DFT results

compound  space group  case  theory  remark  result  lab value
LiNb3O8  Cm  at p = 8 GPa  DD-RSH-CAM  -  calculated VBM–CBM gap 5.09 eV  LiNb3O8 (P21/c) at ambient pressure: band gap 3.89 eV (powder, optical absorption edge)
Li2LaS3  P-3m1  -  r²SCAN  without LO-TO splitting  highest optical phonon frequency at Γ 268 cm⁻¹  -
CaTa2O6  P-31m  -  r²SCAN  -  elastic tensor component C13 60.13 GPa; elastic tensor component C33 111.0 GPa; elastic tensor component C44 46.03 GPa; ν_VRH 0.292; longitudinal wave velocity of the polycrystalline aggregate 5.257 km s⁻¹; aggregate shear-wave velocity V_S 2.850 km s⁻¹  -
α-WC  -  under biaxial strain of +1.5% in the (11-20) plane  PET-MAD-S 1.6 (machine-learned potential)  without LO-TO splitting  highest optical phonon frequency at Γ 569 cm⁻¹  -
Ru7Al  Fm-3m  -  HSE06  without LO-TO splitting  highest optical phonon frequency at Γ 313 cm⁻¹  -
ScSn  Cmcm  -  LDA  -  density of states within about 0.2 eV of the Fermi energy 0.621 states/eV per atom; average electron speed at the Fermi level 4.073 10⁵ m/s  -
KLuO2  P63/mmc  -  optPBE-vdW  -  formation energy from the elements -3.00 eV per atom  -
CdHg3Se3Te  R3m  -  HSE06  -  calculated VBM–CBM gap 0.18 eV  -
ZrPdSi  P-62m  -  PBEsol  -  lowest optical-branch frequency at the BZ center (negative for an imaginary mode) 97.40 cm⁻¹  -
Ti2MoC  C2/m  in the unit cell of Ti2NbC  HISS  -  lowest optical-branch frequency at the BZ center (negative for an imaginary mode) 99.43 cm⁻¹  -
Cs4Li4Te3S  I4mm  -  PBEsol  -  elastic tensor component C13 9.86 GPa; elastic tensor component C33 24.82 GPa; elastic tensor component C44 7.05 GPa; ν_VRH 0.238; longitudinal wave velocity of the polycrystalline aggregate 2.647 km s⁻¹; aggregate shear-wave velocity V_S 1.552 km s⁻¹  -
ordered Ta0.5Nb0.5Mo  P4/mmm  -  PBEsol  -  electrical resistivity at 300 K 4.4 micro-ohm cm  -